First-principles data

Calculations on NaCaIn3P4 (P-43m, No. 215) with DFT (PBE) yield a second-order elastic constant C44 of 18.31 GPa, a Hill-averaged Poisson ratio of 0.326, a longitudinal wave velocity of the polycrystalline aggregate of 4.468 km s⁻¹, an isotropic aggregate VS of 2.269 km s⁻¹ and a Debye temperature from elastic wave velocities of 252.6 K.
With DFT (PBEsol), we obtain for InAlO3 (P6_3/mmc, No. 194) a frequency of the lowest Γ-point optical mode (negative values denote imaginary frequencies) of 91.03 cm⁻¹ and a direction-averaged optical dielectric constant of 3.954.
With PET-OMat-S+D3(BJ) (machine-learned potential), we obtain for baddeleyite-type TiO2 (P2_1/c, No. 14) a V/N of 9.7 A^3/atom. In experiments on it, the volume is 8.68 Å³/atom (diffraction).
With DFT (PBE), we obtain for PdNi3Ge2Si2 (Pm, No. 6) a mean distance between the palladium site and the 6 closest atoms of 2.529 Å.
Calculations on a sheet of CdCl2 (+0.8% biaxial strain in its plane) with HSE06 hybrid DFT yield a calculated VBM–CBM gap of 5.24 eV.
Calculations on TiZrGe (Cmcm, No. 63) (-2.4% biaxial strain parallel to (001)) with PET-MAD-S 1.6 (machine-learned potential) yield a V/N of 17.9 A^3/atom.
Calculations on SnZr2SiO8 (P-42m, No. 111) (at a pressure of 7.5 GPa) with DFT (PBE) (remark: doubtful) yield a hole effective mass mh* harmonically averaged over directions of 2.231 mₑ.
Calculations on WMoN2 (Pmma) with DFT (PBEsol) (remark: doubtful: the cells may differ in a second way, such as a distortion that only some of them made, so their differences needn't come from the stated change) yield a V/N of 9.9 A^3/atom.
Calculations on Ga2PAs (P3m1) with DFT-LDA yield a hole effective mass mh* harmonically averaged over directions of 0.178 mₑ.
Calculations on Ge2BiSbTe5 (P1, No. 1) (ordered, space group P1, 56% unlike pairs) with MACE-MPA-0 (machine-learned potential) yield a V/N of 33.3 A^3/atom.
With r2SCAN+rVV10, we obtain for CdCl2-type NiCl2 (R-3m) a calculated VBM–CBM gap of 2.28 eV. When it is measured, the band gap is 4.7 eV.
With DFT (PBE), we obtain for TaSbSe5 (I4mm, No. 107) an E_form of 0.04 eV per atom.